With a Pourbaix diagram (r2SCAN, with tabulated energies of ions and oxides), we obtain for URuB4 in Cmmm (pH: 7) a Gibbs free energy relative to the stable Pourbaix phases at 0 V and pH 7 of 2.40 eV/atom, a proportion of atoms other than O and H forming aqueous or gaseous species at 0 V and pH 7 of 67 % and a volume ratio of oxygen-containing solid products to the parent phase at pH 7 and 0 V of 0.7.
With a Pourbaix diagram (r2SCAN, with tabulated energies of ions and oxides), we obtain for Li1 N2 V1 in I-42d (pH: 7) a Gibbs free energy relative to the stable Pourbaix phases at 0 V and pH 7 of 1.13 eV/atom, a proportion of atoms other than O and H forming aqueous or gaseous species at 0 V and pH 7 of 75 % and a volume ratio of oxygen-containing solid products to the parent phase at pH 7 and 0 V of 0.6.
With a Pourbaix diagram (r2SCAN, with tabulated energies of ions and oxides), we obtain for B1 C3 U3 in P4/nmm (pH: 7) a Gibbs free energy relative to the stable Pourbaix phases at 0 V and pH 7 of 2.78 eV/atom, a proportion of atoms other than O and H forming aqueous or gaseous species at 0 V and pH 7 of 57 % and a volume ratio of oxygen-containing solid products to the parent phase at pH 7 and 0 V of 1.3.